1. Ga4SnO7 [Pmn21]: GW (G0W0 from HSE06) calculated band gap 5.3 eV
2. Sb2O5 [C2/c]: r2SCAN+rVV10 calculated band gap 1.4 eV; vs measured: Sb2O5 (phase not stated): band gap 3.0 eV (anodic passive film on the metal)
3. Y2AuS [Cmcm]: r2SCAN calculated band gap 0.0 eV
4. YBiO3 [R3c]: HSE06 calculated band gap 4.5 eV; vs measured: YBiO3 (defective fluorite-type cubic, Fm-3m): smallest direct gap 3.6 eV (film, spectroscopic ellipsometry and optical transmission)
5. ordered AlAs0.875P0.125 [F-43m]: GW (G0W0 from r2SCAN) calculated band gap 2.4 eV
6. Cs2TiGe3O9 [P63/m]: HSE06 calculated band gap 5.0 eV
7. Ag3AsS4 [Pmn21]: HSE06 calculated band gap 1.7 eV
8. Ra3SrN2F2 [Cm]: HSE06 calculated band gap 1.8 eV
9. Ti4AlBi2 [I4/mcm]: r2SCAN calculated band gap 0.0 eV
10. AgIn3P2Se2 [P-4m2]: r2SCAN+rVV10 calculated band gap 0.4 eV
11. Ba3Nb4O12 [Im-3m]: HSE06 calculated band gap 0.0 eV
12. CuBe2GaTe4 [I-4]: HSE06+D3 calculated band gap 1.6 eV